DFT results

monoclinic ordered CoSi0.5Ge0.5 in #8 by r²SCAN => volume per atom 12.2 Å3/atom
monoclinic FeSbTe in #14 by PET-OMat-S (machine-learned potential) => volume per atom 20.5 Å3/atom
Co2Si3Ge in Pn-3m by GGA-PBEsol => volume per atom 12.9 Å3/atom
monoclinic ordered NiRuCo2Si1.5Ge0.5 in #6 by GGA-PBEsol => volume per atom 11.3 Å3/atom
rhombohedral CGaV2 in #166 by PET-MAD-S 1.6 (machine-learned potential) => volume per atom 11.9 Å3/atom
K2Au2ZrS4 in C222 by GGA-PBEsol => volume per atom 24.8 Å3/atom
tetragonal Ge2Nb3 in #127 by GGA-PBEsol => volume per atom 16.4 Å3/atom
monoclinic BiMgN4SbZn in #7 by GGA-PBEsol => volume per atom 14.8 Å3/atom
orthorhombic CuGe2LaRu in #22 by r²SCAN+rVV10 => volume per atom 18.3 Å3/atom
Sc2PdCuAl4 in Amm2 by r²SCAN => volume per atom 16.7 Å3/atom
monoclinic SSnTe in #11 by r²SCAN+rVV10 => volume per atom 28.2 Å3/atom
tetragonal AlPd2Y3 in #123 by SevenNet-l3i5 (machine-learned potential) => volume per atom 22.5 Å3/atom
tetragonal Ag3Au4Pd in #139 by GGA-PBEsol => volume per atom 16.5 Å3/atom
In5PAs3Sb in Imm2 by GGA-PBEsol => volume per atom 28.8 Å3/atom
monoclinic HfMoO5 in #15 by GGA-PBEsol (remark: doubtful: it relaxed to a cell whose proportions differ from the given one's by over 8%) => volume per atom 17.0 Å3/atom
β-tellurium(VI) oxide by HSE => volume per atom 11.5 Å3/atom; vs observed: volume = 11.27 Å³/atom (diffraction)
monoclinic ordered LaZnAl0.5In0.5 in #8 by r²SCAN => volume per atom 24.3 Å3/atom
monoclinic BiGePd in #12 by r²SCAN => volume per atom 22.4 Å3/atom
tetragonal ordered Ba0.5Ca0.5Sc4Ga5 in #139 by PET-OMAD-S (machine-learned potential) => volume per atom 19.8 Å3/atom
Ba3Sr3Sn2Te8 in Pm by r²SCAN => volume per atom 39.7 Å3/atom
SrPbScBiO6 in R3 by GGA-PBEsol => volume per atom 14.0 Å3/atom
triclinic C3Hf2NbW in #2 by PET-OMAD-S (machine-learned potential) => volume per atom 12.8 Å3/atom
Ag3VSe4 in P-43m by r²SCAN (remark: doubtful: two programs disagree under PBEsol) => volume per atom 29.2 Å3/atom
rhombohedral CuLaS2 in #166 by GGA-PBEsol => volume per atom 28.7 Å3/atom; vs observed: CuLaS2 (P21/c): volume = 20.70 Å³/atom (diffraction)
monoclinic S10Ta2W3 in #8 by rVV10 => volume per atom 19.0 Å3/atom
monoclinic Fe2N3Pt3Ti6V in #12 by MACE-MPA-0 (machine-learned potential) => volume per atom 12.8 Å3/atom
rhombohedral AsO6PSc2 in #160 by WC => volume per atom 14.2 Å3/atom
triclinic V6W in #2 by PET-OMat-S (machine-learned potential) => volume per atom 13.8 Å3/atom
monoclinic Nb4Ru in #12 by r²SCAN => volume per atom 17.0 Å3/atom
tetragonal ordered HfIn0.5Al0.5 in #123 by vdW-DF2 => volume per atom 21.4 Å3/atom
tetragonal Ni4W in #87 by MEAM (force field) => volume per atom 11.7 Å3/atom; vs observed: volume = 11.67 Å³/atom (diffraction)
monoclinic ordered Ga0.5Al0.5P0.25Sb0.75 in #8 by GGA-PBEsol => volume per atom 26.5 Å3/atom